Calculations on beta-As2Te3 (R-3m) (-3% uniaxial strain along [0001]) with LDA yield a volume of 26.6 Å³ per atom. Experiment gives unstrained As2Te3 (C2/m) a volume of 28.45 Å³/atom (diffraction).
With PET-OMAD-S (machine-learned potential), we obtain for ordered ScSb0.5P0.5 (P63/mmc) an elastic constant C44 of 73.38 GPa, a Poisson's ratio (Hill average) of 0.281, a longitudinal speed of sound in a polycrystal of 5.361 km/s, a transverse speed of sound in a polycrystal of 2.959 km/s and an elastic Debye temperature of 355.7 K.
Calculations on Mg5ZnSSe2Te3 (Pm) with r2SCAN-L yield an electron effective mass of 0.22 electron masses.
With PBEsol+DMFT, we obtain for CoRu2Cu (P4/mmm) a largest lasting moment of a d shell in the paramagnet of 0.520 μB, a largest instantaneous moment of a d shell of 1.598 μB and a mass enhancement of the quasiparticles of 1.547.
With LDA, we obtain for SiPtO4 (I41md) a volume of 9.1 Å³ per atom.
Calculations on TiCuAg (I4mm) with PBEsol yield a formation energy of -0.02 eV per atom.
Calculations on ZrRuIrIn (I-4m2) with HSE06 yield a theoretical band gap of 0.00 eV.
With MS2, we obtain for AuBiOTe (Cmme) (P = 3 GPa) a density of states within about 0.2 eV of the Fermi level of 0.021 states/eV per atom.
Calculations on ordered CdS0.5Se0.5 (R3m) (biaxially strained by +3% in the (0001) plane, cell otherwise fixed) with optB86b-vdW yield a theoretical band gap of 0.50 eV.
With PBEsol on HSE06 bands + spin-orbit coupling, we obtain for ordered Mg0.5Zn0.5O (P3m1) an electron mobility at 300 K (mean over directions) of 200.7 cm²/(V s), an electron mobility at 300 K (in the basal plane) of 225.1 cm²/(V s), an electron mobility at 300 K (along c) of 151.9 cm²/(V s), an electron mobility at 300 K (along the stress) of 151.9 cm²/(V s) and an electron mobility at 300 K (across the stress, on average) of 225.1 cm²/(V s).
With PBEsol, we obtain for ScZrRuPt (F-43m) a lowest optical phonon at the zone centre (negative if imaginary) of 111.8 cm⁻¹.
With DD-RSH-CAM, we obtain for RbTaSCl4 (C2) a theoretical band gap of 4.76 eV.